We ran r²SCAN on a 2D sheet of TiSnSe₂Te₂ (at the lattice parameters of HfSnSe₂Te₂) (remark: doubtful) and found that its vacuum work function is 5.25 eV.
When ordered Cd₀.₂₅Hg₀.₂₅Zn₀.₅Se in P3m1, #156 ((0001) in-plane biaxial strain of +3%, no out-of-plane cell relaxation) is calculated with r²SCAN, the theoretical electronic band gap is 0.61 eV.
We ran PET-MAD-S 1.6+D3(BJ) (machine-learned potential) on bromargyrite (AgBr) ((111) plane strained biaxially by +1%) and found that its mean atomic volume is 23.8 Å³ per atom. When unstrained AgBr (Fm-3m) is measured, the volume is 24.07 Å³/atom (diffraction).
When ordered Sc₀.₂₅In₀.₅Ga₀.₂₅N in Cmmm, #65 ((001) in-plane biaxial strain of +2.4%, no out-of-plane cell relaxation) is calculated with GGA-PBE, the theoretical smallest valence-to-conduction band gap at the same k-point is 0.245 eV.
When rock-salt TiN in Fm3̄m, #225 ((001) plane strained biaxially by +2.25%) is calculated with MEAM (force field), the mean atomic volume is 9.9 Å³ per atom. Experimentally, unstrained TiN (Fm-3m) has a volume of 9.49 Å³/atom (diffraction).
When MoAsBr in R3m, #160 (under 2 GPa) is calculated with PBEsol0, the theoretical electronic band gap is 1.47 eV.
When BN in P6̄m2, #187 (+2.25% shear deformation between [11̄00] and [0001]) is calculated with vdW-DF-cx, the strain energy is 0.117 meV per atom and the shear stress is 0.207 GPa.
We ran HSE on a sheet of BiSbI6 and found that its theoretical electronic band gap is 2.91 eV.
We ran HSE06@PBE on Ba₃SnS₅ in I4/mcm, #140 ((001) plane strained biaxially by +3%) and found that its theoretical smallest valence-to-conduction band gap at the same k-point is 2.730 eV.
When Na2CoRuO4 in C2/m is calculated with HSE, the net magnetic moment μ is 0.62 μ_B/atom.
We ran GGA-PBEsol on Ta2S5 in Pbam and found that its electron effective mass m* is 0.41 m_e.
When Zn₂HfSiO₆ in R3, #146 is calculated with SevenNet-l3i5+D3(BJ) (machine-learned potential), the lowest Γ-point phonon frequency excluding acoustic modes (imaginary reported as negative) is 78.56 cm-1.
When HfVNi2 in P4/mmm is calculated with GGA-PBEsol, the lowest Γ-point phonon frequency excluding acoustic modes (imaginary reported as negative) is 97.08 cm-1.
When GaBP₂ in P3m1, #156 (+2% [0001] uniaxial strain) is calculated with GGA-PBE (remark: without LO-TO splitting), the highest phonon wavenumber at q = 0 (without LO–TO splitting) is 670 cm-1.
We ran RPBE on Ag₂CuIn in P3m1, #156 and found that its density of electronic states g(E) within roughly 0.2 eV on either side of the Fermi level is 0.269 states/eV per atom and its average Fermi velocity is 10.69 10⁵ m/s.
When ordered SnS₀.₅Se₀.₅ in Pmn2₁, #31 is calculated with r2SCAN+rVV10 (remark: without LO-TO splitting), the highest phonon wavenumber at q = 0 (without LO–TO splitting) is 265 cm-1.
We ran LDA on Ag₃In in P3̄m1, #164 ((0001) plane strained biaxially by +1.2%) and found that its theoretical electronic band gap is 0.00 eV.
When Mg₆SeTe₅ in P3m1, #156 (+5.4% shear deformation between [11̄00] and [0001]) is calculated with HSEsol, the theoretical smallest valence-to-conduction band gap at the same k-point is 2.666 eV.
When CaMg₂Bi₂ in P3̄m1, #164 (-4.5% [112̄0] uniaxial strain) is calculated with GGA-PBEsol, the mean strain normal to the load axis is 1.287 %.
When Au₄N₃Br₂Cl in C2, #5 (+3% [100] uniaxial strain, lateral dimensions fixed) is calculated with r²SCAN (remark: doubtful), the density of electronic states g(E) within roughly 0.2 eV on either side of the Fermi level is 0.187 states/eV per atom.
We ran GGA-PBE on ZrWO₅ in I4mm, #107 (under 6 GPa) and found that its mean atomic volume is 19.0 Å³ per atom.
We ran PET-OMat-S (machine-learned potential) on MgZnPI in P3m1, #156 ((0001) plane strained biaxially by +1.6%) and found that its strain energy is 4.076 meV per atom and its direction-averaged in-plane stress σip (positive for tension) is 1.336 GPa.
We ran r²SCAN on Co₃PdMn₂ in P3m1, #156 and found that its density of electronic states g(E) within roughly 0.2 eV on either side of the Fermi level is 0.890 states/eV per atom, its spin polarisation near the Fermi level is -24.69 % and its largest local spin magnetic moment μ_spin is 2.311 Bohr magnetons.
We ran optB88-vdW on Y₂Bi₂AsCl in P3m1, #156 (at the lattice parameters of Y₂Bi₂PCl) and found that its density of electronic states g(E) within roughly 0.4 eV on either side of the Fermi level is 0.677 states/eV per atom.
We ran GGA-PBEsol on ordered Hg₀.₅Zn₀.₅S in R3m, #160 and found that its electron effective mass m* is 0.06 m_e.
We ran SevenNet-0 (machine-learned potential) on Hf₂TiSnO₈ in P2, #3 and found that its lowest Γ-point phonon frequency excluding acoustic modes (imaginary reported as negative) is 106.3 cm-1.
When ordered Sr₀.₅Ca₀.₅TiO₃ in I4̄2m, #121 (+4.5% shear deformation between [100] and [001]) is calculated with rigid-ion Morse (force field), the strain energy is 8.824 meV per atom and the shear stress is 5.473 GPa.
We ran PET-OMat-S+D3(BJ) (machine-learned potential) on TiSn₂S₃Se₃ in P3m1, #156 ((0001) plane strained biaxially by -2.25%) and found that its strain energy is 9.705 meV per atom and its direction-averaged in-plane stress σip (positive for tension) is -3.184 GPa.
When AuCu3-type ScIn₃ in Pm3̄m, #221 is calculated with GGA-PBEsol, the mass per unit volume is 7.336 g/cm^3, the mean nearest-neighbor separation is 3.147 Å, the lattice constant a is 4.450 Å and the mean distance d_avg of the 12 nearest atoms from the In site is 3.147 Å. Experimentally, ScIn3 (Pm-3m) has a = 4.46 Å (diffraction).
We ran MACE-MPA-0 (machine-learned potential) on NiCu in C2/m, #12 and found that its mean atomic volume is 11.4 Å³ per atom.
When ZnSn3O4 in P4mm is calculated with MACE-MPA-0+D3(BJ) (machine-learned potential), the lowest Γ-point phonon frequency excluding acoustic modes (imaginary reported as negative) is 19.21 cm-1.
When MgZnIn4O8 in F-43m is calculated with PW91 (remark: without LO-TO splitting), the highest phonon wavenumber at q = 0 (without LO–TO splitting) is 568 cm-1.